Calculated properties

Crystal; Symmetry; System; Method; Remark; Result; observed
Sr3PtO4; I4/mmm; on the lattice of Ba3PtO4; RS-DDH; -; calculated E_gap 3.58 eV; -
MAX-phase Ti2AlN; -; under +3.38% shear between [0001] and [11-20]; hybrid DFT (HSE06); -; calculated E_gap 0.00 eV; unstrained Ti2AlN (MAX phase, P63/mmc): band gap = 0 eV (a metal, no gap)
Rb2AgZrOF5; I4mm; -; optPBE-vdW; -; CBM effective mass 0.57 m0; -
SrAlGaPo4; I222; -; rev-vdW-DF2; -; V/N 36.2 Å³/atom; -
Ti5Ta; P-1; -; optB88-vdW; -; mean density of states in a window of roughly ±0.2 eV centred on EF 1.572 states/eV per atom; -
tetragonal LaVO4; I4_1/amd; at a pressure of 4.5 GPa; DFT (r2SCAN); without LO-TO splitting; maximum zone-center phonon frequency (no LO-TO splitting) 910 cm^-1; LaVO4 (monazite, P21/c) at ambient pressure: highest zone-centre phonon = 881 cm⁻¹ (infrared)
ordered InP0.8Sb0.2; Imm2; -; BLYP; -; heat of formation -0.26 eV atom⁻¹; -
Hg4ZnS4Te; Imm2; -; Stillinger-Weber (force field); -; B0 67 GPa; -